compound, symmetry, system, method, remark, result, experiment
trigonal In2AlSb2As, No. 156, +2.4% biaxial strain in the (0001) plane, DFT (PBEsol), without LO-TO splitting, top zone-centre optical mode 338 1/cm, -
monoclinic TaNbAsN, No. 7, -, DFT (PBE), -, computed bandgap 0.00 eV, -
cubic perovskite BaIrO3, -, -, DFT (PBEsol), -, average volume per atom 12.9 Å³/atom, volume = 13.79 Å³/atom (diffraction)
tetragonal ScBiO2Te, No. 107, -, DFT (PBE), without LO-TO splitting, top zone-centre optical mode 457 1/cm, -
B2 ScCd, No. 221, -, DFT (PBEsol), -, average volume per atom 21.2 Å³/atom, -
tetragonal TiWMo2Si8, No. 119, -, PET-OMAD-S (machine-learned potential), -, C44 159.8 GPa, -
tetragonal La2GaAlO6, No. 123, at 2.5 GPa, DFT (PBEsol), -, average volume per atom 11.0 Å³/atom, -
TiO2-II, -, -, DFT (PBE), doubtful, electron band mass 2.03 m_e, "TiO2 (anatase, I41/amd): electron mass = 1 m_e (approximate)"
tetragonal ordered Sn0.2Si0.8C, No. 119, +0.75% biaxial strain in the (001) plane, PBE0, -, computed bandgap 2.72 eV, -
Co3LaB, Pm-3m, -, DFT (PBEsol), -, electronic DOS in a window of about ±0.2 eV centered on the Fermi energy 0.782 states/eV per atom; spin polarisation near the Fermi level -33.80 %; maximum atom-resolved spin moment 0.190 Bohr magnetons, -
Pb3ZrHf2O9, P4/mmm, -, HSE03, -, computed bandgap 3.30 eV, -
PbO, -, "sheet, +0.5% uniaxial strain along a shortest lattice vector", rev-vdW-DF2, -, wavenumber of the lowest-lying optical phonon at the Brillouin zone centre (negative if imaginary) 48.09 1/cm, -
ordered GeS1.5Se0.5, -, sheet, r2SCAN meta-GGA, -, formation energy from the elements -0.22 eV/atom, -
monoclinic Ga2GeSiO7, No. 8, -, DFT-LDA, -, electron band mass 0.32 m_e, -
HgZnS2, P63mc, -, DFT (PBE), -, computed bandgap 0.37 eV, -
Ge2CO2, I-4m2, "-3% biaxial strain in the (001) plane, other dimensions held", mBJ, -, computed minimum direct band gap 3.243 eV, -
rhombohedral Hg2BiCl, No. 160, -, DFT (PBEsol), -, electronic DOS in a window of about ±0.2 eV centered on the Fermi energy 0.203 states/eV per atom, -
orthorhombic ordered GaP0.75As0.25, No. 38, +2.25% uniaxial strain along [100], GW (G₀W₀@PBE), -, computed bandgap 1.76 eV, "GaP0.75As0.25 (alloy, F-43m): band gap = 2.12 eV (300 K, indirect, single-crystal epitaxial film, optical measurement)"
rhombohedral HfVWC2, No. 160, -, RPBE, -, electronic DOS in a window of about ±0.2 eV centered on the Fermi energy 0.318 states/eV per atom, -
cubic Ag2LiScCl6, No. 225, -, DFT (PBE), -, average volume per atom 23.9 Å³/atom, -
InGaN2, P3m1, -, r2SCAN meta-GGA, -, average volume per atom 13.5 Å³/atom, -
tetragonal BaFCl, No. 129, -0.5% biaxial strain in the (100) plane, GLLB-SC, -, electron band mass 0.55 m_e, -
trigonal SnPtSe4, No. 156, -, r²SCAN+D3(BJ), -, average volume per atom 24.1 Å³/atom, -
WAg, Pm-3m, at 2 GPa, EAM (force field), without LO-TO splitting, top zone-centre optical mode 195 1/cm, -